Calculated properties

## YIr<sub>2</sub>Zn (space group R3m, rhombohedral), fixed YCo<sub>2</sub>Zn cell
PBEsol results
minimum optical phonon frequency ω<sub>min</sub> at the Γ point (imaginary modes negative): 101.9 cm⁻¹

## ZnP<sub>2</sub> (space group P-3m1, trigonal), fixed HgP<sub>2</sub> cell
rVV10 results
minimum optical phonon frequency ω<sub>min</sub> at the Γ point (imaginary modes negative): -37.57 cm⁻¹

## HgZn<sub>3</sub>SeTe<sub>3</sub> (space group R3m, rhombohedral), at p = 3 GPa
PBEsol+D3(BJ) results
minimum optical phonon frequency ω<sub>min</sub> at the Γ point (imaginary modes negative): 12.23 cm⁻¹

## HfIn2Ga (space group I-4m2)
PBEsol results
minimum optical phonon frequency ω<sub>min</sub> at the Γ point (imaginary modes negative): 57.70 cm⁻¹

## In<sub>5</sub>NP<sub>2</sub>As<sub>2</sub> (space group R3m, rhombohedral), at p = 1 GPa
PBEsol results
minimum optical phonon frequency ω<sub>min</sub> at the Γ point (imaginary modes negative): 30.05 cm⁻¹

## CdZn<sub>3</sub>Te<sub>4</sub> (space group R3m, rhombohedral)
PBEsol results
minimum optical phonon frequency ω<sub>min</sub> at the Γ point (imaginary modes negative): 27.77 cm⁻¹
direction-averaged lattice contribution to the thermal conductivity at 300 K: 6.244 W m⁻¹ K⁻¹
basal-plane (⊥ c) lattice thermal conductivity at T = 300 K: 6.790 W m⁻¹ K⁻¹
κ<sub>L</sub> along the c axis at 300 K: 5.152 W m⁻¹ K⁻¹
isotropic average of the lattice thermal conductivity tensor at 300 K in the absence of isotopic disorder: 6.407 W m⁻¹ K⁻¹

## NaAlSe<sub>2</sub> (space group R-3m, rhombohedral)
BEEF-vdW results
minimum optical phonon frequency ω<sub>min</sub> at the Γ point (imaginary modes negative): 108.4 cm⁻¹

## IrRhCdAl (space group F-43m)
HSE06 results
minimum optical phonon frequency ω<sub>min</sub> at the Γ point (imaginary modes negative): 163.9 cm⁻¹

## CsO<sub>4</sub>Br (space group F-43m, cubic), fixed CsO<sub>4</sub>Cl cell
PBEsol results
minimum optical phonon frequency ω<sub>min</sub> at the Γ point (imaginary modes negative): -29.12 cm⁻¹

## α-KHF<sub>2</sub>
r2SCAN results
minimum optical phonon frequency ω<sub>min</sub> at the Γ point (imaginary modes negative): 99.49 cm⁻¹
ε<sub>∞</sub> (isotropic average): 1.877
static refractive index n(0) averaged over directions: 1.370
extraordinary minus ordinary refractive index: -0.022
measured: refractive index 1.327 (at 589 nm, least principal value)

## LaIn<sub>2</sub>AuO<sub>6</sub> (space group P-1, triclinic)
HSE06 results
minimum optical phonon frequency ω<sub>min</sub> at the Γ point (imaginary modes negative): 88.99 cm⁻¹

## TaRh2Zn (space group I4/mmm)
r2SCAN results
minimum optical phonon frequency ω<sub>min</sub> at the Γ point (imaginary modes negative): 133.5 cm⁻¹

## Ga2BiSbO8 (space group Cmmm)
MACE-MPA-0 (machine-learned potential) results
minimum optical phonon frequency ω<sub>min</sub> at the Γ point (imaginary modes negative): 99.78 cm⁻¹

## IBr (space group Cmcm, orthorhombic)
rVV10 results
remark: doubtful: it relaxed to a cell whose proportions differ from the given one's by over 8%
minimum optical phonon frequency ω<sub>min</sub> at the Γ point (imaginary modes negative): 31.06 cm⁻¹

## 8H-SiC, -1.5% uniaxial strain parallel to [1-100]
r2SCAN results
minimum optical phonon frequency ω<sub>min</sub> at the Γ point (imaginary modes negative): 113.9 cm⁻¹
ε<sub>∞</sub> (isotropic average): 6.572
static refractive index n(0) averaged over directions: 2.563
measured: unstrained SiC (2H, P63mc): refractive index 2.6686 (at 500 nm); unstrained SiC (F-43m): electronic permittivity 6.52

## Cs2GeP2 (space group Ibam)
PBEsol results
minimum optical phonon frequency ω<sub>min</sub> at the Γ point (imaginary modes negative): 39.77 cm⁻¹
ε<sub>∞</sub> (isotropic average): 6.095
static refractive index n(0) averaged over directions: 2.469

## LaAlGe (space group I4<sub>1</sub>md, tetragonal)
PBEsol results
minimum optical phonon frequency ω<sub>min</sub> at the Γ point (imaginary modes negative): 71.77 cm⁻¹

## TlGaAl<sub>3</sub>As<sub>5</sub> (space group Imm2, orthorhombic)
SevenNet-0 (machine-learned potential) results
minimum optical phonon frequency ω<sub>min</sub> at the Γ point (imaginary modes negative): 41.22 cm⁻¹

## ScTaP<sub>2</sub> (space group R-3m, rhombohedral)
MACE-MPA-0 (machine-learned potential) results
minimum optical phonon frequency ω<sub>min</sub> at the Γ point (imaginary modes negative): 104.5 cm⁻¹

## hcp Ti
vdW-DF results
minimum optical phonon frequency ω<sub>min</sub> at the Γ point (imaginary modes negative): 128.9 cm⁻¹

## Mg<sub>2</sub>SnTe<sub>2</sub>Se<sub>2</sub> (space group P2, monoclinic), at p = 6 GPa
PET-OMat-S (machine-learned potential) results
minimum optical phonon frequency ω<sub>min</sub> at the Γ point (imaginary modes negative): 38.94 cm⁻¹

## ZrNb<sub>2</sub>N (space group P4/nmm, tetragonal)
HSE06 results
minimum optical phonon frequency ω<sub>min</sub> at the Γ point (imaginary modes negative): 85.51 cm⁻¹

## LiVPd2 (space group P4/mmm)
HSE06 results
minimum optical phonon frequency ω<sub>min</sub> at the Γ point (imaginary modes negative): 94.64 cm⁻¹

## KNa4CuO2Se (space group P4/mmm), +3% uniaxial strain along [001]
N12 results
minimum optical phonon frequency ω<sub>min</sub> at the Γ point (imaginary modes negative): -122.2 cm⁻¹
ε<sub>∞</sub> (isotropic average): 3.505
static refractive index n(0) averaged over directions: 1.872